[PBE+D3(BJ)] Zn2NCl (P3m1), sheet, 2 layers: average nearest-neighbor distance = 2.055 Å, z_max − z_min of the atomic positions = 10.04 Å, average interlayer spacing = 6.509 Å
[WC] niobium(IV) sulfide (NbS₂) (P6₃/mmc), 2D sheet, 4 layers: workfunction = 6.21 eV
[PBE+D3(BJ)] In₃Al₂As₂Sb₃ (Imm2), (100) slab, 6.7 Å film (remark: doubtful: the gap is so narrow that the bands may be crossed or inverted): calculated band gap Eg = 0.10 eV
[PBE+D4] Al2O3 (R-3), neutral Al vacancy (site 3 of 3), 40-atom cell: cell spin magnetic moment = 3 Bohr magnetons, highest spin magnetic moment among all atomic sites = 0.650 Bohr magnetons
[LDA] D023 hafnium trialuminide, (100) slab, 5.9 Å film: workfunction = 4.55 eV
[WC] FeB-type titanium monosilicide (remark: doubtful: it includes the strain energy of another functional's geometry): ΔEf = -0.82 eV atom⁻¹ [experiment: formation enthalpy -143 kJ/mol (mass spectrometry)]
[GGA-PBEsol] AgCu₃O₂ (Cmce), (110) slab, 8.7 Å film: conduction band minimum below the vacuum level = 5.35 eV
[PET-OMAD-S (machine-learned potential)] Ca3Hg2 (P4/mbm): volume per atom = 29.1 Å³ per atom
[MACE-MPA-0 (machine-learned potential)] Ge₂N₂O (Cmc2₁): volume per atom = 14.2 Å³ per atom [experiment: volume 13.68 Å³/atom (diffraction)]
[GGA-PBEsol] SnGeSSe (R3m), (11-20) slab, 8.0 Å film: conduction band minimum below the vacuum level = 3.97 eV
[GGA-PBE] VTiO4 (Cmmm), (100) surface, 9.8 Å film: workfunction = 5.96 eV
[PBE+D3(BJ)] Ga₅P₂As₃ (R3m), (11-20) slab, 7.9 Å film: E_vac − E_VBM = 5.08 eV
[GGA-PBEsol] PdCoNi (P3m1) (remark: doubtful): near-Fermi-level density of states (DOS, window half-width ≈ 0.4 eV) = 1.164 states/eV per atom
[GGA-PBEsol] InAlBN₃ (Cm), neutral point defect V(N) (site 5 of 6), 36-atom cell, from the pure elements: formation energy E_f = 3.85 eV
[GGA-PBEsol] low quartz (silicon(IV) oxide), (0001) slab, 9.1 Å film: E_vac − E_VBM = 8.38 eV [experiment: SiO2 (amorphous): ionisation energy 9.4 eV]
[GGA-PBE] ScInAl₂N₄ (P2/m), neutral point defect V(N) (next to 3 Al, 2 In and 1 Sc), 32-atom cell: calculated width of the largest electronic gap close to EF = 1.356 eV, calculated energy separation between the highest filled and lowest empty states = 0.000 eV
[rev-vdW-DF2] HfTiSi₂C₄ (P3m1), (11-20) slab, 8.1 Å film: conduction band minimum below the vacuum level = 3.15 eV
[rSCAN] iron sesquioxide (Fe₂O₃) (R-3c), neutral point defect V(O), 40-atom cell: near-Fermi-level density of states (DOS, window half-width ≈ 0.4 eV) = 0.508 states/eV per atom, spin polarization near the Fermi level = -14.40 %, cell spin magnetic moment = 46.16 Bohr magnetons, highest spin magnetic moment among all atomic sites = 3.712 Bohr magnetons
[PET-OMat-S (machine-learned potential)] Mo₂CuNiAl₈ (P4/mmm), neutral point defect Cu(Mo) (next to 8 Al and 2 Cu), 24-atom cell, from the pure elements: formation energy E_f = 1.68 eV
[GGA-PBE] ZrSn₂GeO₈ (I-4): volume per atom = 11.3 Å³ per atom
[GGA-PBEsol] MoCo₃ (Pm-3m), (111) slab, 6.1 Å film: workfunction = 5.18 eV
[LDA] germanium(IV) selenide (GeSe₂) (P-3m1), point defect P(Se), 12.5% P: near-Fermi-level density of states (DOS, window half-width ≈ 0.4 eV) = 0.299 states/eV per atom
[GGA-PBE] Co4SiV (Pmc21): magnetic moment per atom = 0.19 μB/atom
[GGA-PBE] rock salt zinc monoxide, (110) slab, 10.7 Å film: workfunction = 5.12 eV [experiment: ZnO (P63mc): work function 4.6 eV (catalyst support, n-type)]
[PET-MAD-S 1.6 (machine-learned potential)] rock salt aluminium nitride: ΔEf = -1.49 eV atom⁻¹ [experiment: AlN (P63mc): formation enthalpy -318 kJ/mol, or -1.65 eV/atom (298 K, Kubaschewski thermochemical tables)]
[GGA-PBEsol] MgCd₂ZnS₂O₂ (Amm2): electron effective mass m* = 0.16 m_e
[PET-OMAD-S+D3(BJ) (machine-learned potential)] Sb₂STe₂ (R3m), 2D sheet, 1 layer: ΔEf = -0.04 eV atom⁻¹
[GGA-PBE] YSc₂AlN₄ (P2/m): electron effective mass m* = 0.22 m_e
[GGA-PBEsol] Mo₄Se₄TeS₃, 2D sheet (remark: doubtful: it includes the strain energy of another functional's geometry): ΔE_mix vs. isostructural 2D MoSeTe and 2D MoSeS = 16.91 meV atom⁻¹
[r2SCAN+D3(BJ)] Ga₈Se₅S₃ (P3m1), point defect P(S) (site 3 of 3), 1 in 9 (remark: doubtful): cell spin magnetic moment = 0.125 Bohr magnetons, highest spin magnetic moment among all atomic sites = 0.034 Bohr magnetons
[GFN1-xTB (tight binding)] TiSnSi₈C₁₀ (R3m): bulk modulus K = 195 GPa
[SevenNet-l3i5 (machine-learned potential)] HfSnO4 (C2/m): ΔEf = -2.55 eV atom⁻¹